NbGe [Pnma] by r2SCAN meta-GGA → calculated band gap 0.00 eV
Cs3GaO3 [P2_1/c] by r2SCAN meta-GGA → electronic permittivity by r2SCAN 3.25
Pr2ZnSn4 [Pnma] by r2SCAN meta-GGA → width of the hyperbolic range of photon energy 0.00 eV, chroma C* 2, lightness L* 80, redness a* 1, yellowness b* 1, least plasma energy over polarisations 2.38 eV
ZnGa2O4 [P4_122] by r2SCAN meta-GGA → lattice thermal conductivity along a at 300 K by the Boltzmann equation in r2SCAN 18.00 W/(m K), lattice thermal conductivity along b at 300 K by the Boltzmann equation in r2SCAN 18.00 W/(m K), lattice thermal conductivity along c at 300 K by the Boltzmann equation in r2SCAN 19.44 W/(m K), free path beyond which half of the heat is carried at 300 K by the Boltzmann equation in r2SCAN 259.9 nm, mean lattice thermal conductivity with one isotope of each element at 300 K by the Boltzmann equation in r2SCAN 18.71 W/(m K), share of the heat-carrying phonons' scattering that is by four-phonon collisions at 300 K by the Boltzmann equation in r2SCAN 4.6 %; vs measured: ZnGa2O4 (Fd-3m): thermal conductivity = 19.46 W/(m K) (polycrystal, 295 K), thermal conductivity = 22.9 W/(m K) (single crystal, 295 K, 2-omega method)
α-Mg3Sb2 by HSE06 with spin-orbit coupling → calculated band gap 0.49 eV; vs measured: band gap = 0.82 eV (α, 298 K)
MgV2O4 [I4_1/a] by HSE06, on the structure from r²SCAN+U → electronic permittivity 4.16
CaY6SbS7 [F-43m] by r2SCAN meta-GGA → density 4.26 g/cm³, energy above competing phases 67 meV/atom, cohesive energy 5.52 eV/atom, states at Fermi level 0.23 per eV per atom
LaInSn3Se5 [R3m], (10-17) facet by r2SCAN meta-GGA (remark: perhaps lowered by a distortion) → surface energy 0.26 J/m2